First-principles data

CdI2-type vanadous chloride in P-3m1, trigonal by HSE06+D3 → energy of formation -1.9 eV/atom; vs experiment: formation enthalpy = -110 kcal/mol (CdI2 type, 298 K)
beta-trigermanium tetranitride by DFT (r2SCAN) → cohesive energy 4.52 eV per atom
D022 NbAl3 in I4/mmm by optB86b-vdW → volume 16 Å³/atom
LuFe2O4 in R-3m, rhombohedral by DFT (r2SCAN) → energy of formation -2.4 eV/atom
CeTe3 in Cmcm by LAK → spin moment of Ce 1.02 μB
half-Heusler MnNiSb in F-43m by PBE+U → spin moment of Mn 4.33 μB, spin moment of Ni 0.01 μB; vs experiment: ordered moment = 3.85 μB (for Mn, XMCD sum rules), ordered moment = 0.19 μB (for Ni, at 15 K, by polarised neutron scattering)
SrB4O7 in Pmn21 by r2SCANh → computed band gap 9.0 eV; vs experiment: optical gap = 10.33 eV (orthorhombic Pmn21, optical absorption edge)
sylvanite AgAuTe4 by r2SCAN0 → energy of formation -0.1 eV/atom